First-principles data

| formula | space group | case | theory | remark | result | measured |
|---|---|---|---|---|---|---|
| anatase HfO2 | I41/amd | at 3 GPa | PET-OMAD-S (machine-learned potential) | without LO-TO splitting | top optical phonon 655 cm⁻¹ | HfO2 (monoclinic, P21/c) at ambient pressure: highest zone-centre phonon = 774 cm⁻¹ (highest Raman-active mode, Raman spectroscopy) |
| zinc metasilicate | R3c | - | MACE-MPA-0+D3(BJ) (machine-learned potential) | - | volume 8.6 Å³ per atom | ZnSiO3 (C2/c): volume = 11.05 Å³/atom (diffraction) |